Simulation summary

Eu3GaO (Pm-3m), +3% strain along [111], no Poisson relaxation | SevenNet-0 (machine-learned potential) | energy relative to the unstrained cell 5.951 meV/atom | uniaxial stress, positive in tension 2.476 GPa
In3AlGa2P3As3 (P31m), biaxial ε_∥ = +0.5%, (0001) plane | DFT-PBE | energy relative to the unstrained cell 0.501 meV/atom | mean in-plane stress, positive in tension 0.634 GPa
Sn3PbSeS3 (Immm) | rVV10 (remark: doubtful: it includes the strain energy of another functional's geometry) | formation energy -0.6 eV/atom
Ge5SnSiC5 (Pm), +0.5% strain applied along the [010] axis | DFT-PBEsol | longest distance from C to its first shell of neighbours 2.098 Å | mean transverse strain -0.074 %
Nb2AsP (Imm2) | DFT-PBEsol | lattice constant a 3.354 Å | lattice constant b 3.403 Å | lattice constant c 11.45 Å | density 7.415 g/cm³ | mean distance to the nearest neighbour 2.541 Å | shortest distance from Nb to its first shell of neighbours 2.515 Å
magnesite (MgCO3) (R-3c) | DFT-PBEsol | static dielectric constant 7; vs measured: static permittivity 8.1 (291 K, at 0.2 MHz)
Ba2TiO4 (I4/mmm) | DFT-PBEsol (remark: without LO-TO splitting) | highest zone-center phonon frequency 510 cm-1
MoSe2, isolated sheet | DFT (LDA) | calculated smallest direct gap 1.627 eV
Ge5Si (P3m1), +1% biaxial strain in the (0001) plane | DFT-PBEsol | energy relative to the unstrained cell 2.330 meV/atom | mean in-plane stress, positive in tension 1.671 GPa
TiMoN (I41md), +2.4% strain applied along the [100] axis | SCAN | density of states within about 0.2 eV of the Fermi level 0.739 states/eV per atom
LaAlO3 (P3m1) | DFT (LDA) | formation energy -3.1 eV/atom; vs measured: LaAlO3 (perovskite, R-3c): formation enthalpy -1801.6 kJ/mol (298 K)
1T-TaSe2 (P-3m1), at 2 GPa | PBE+D3(BJ) | volume 20 Å³/atom; vs measured: TaSe2 (P63/mmc) at ambient pressure: volume 21.67 Å³/atom (diffraction)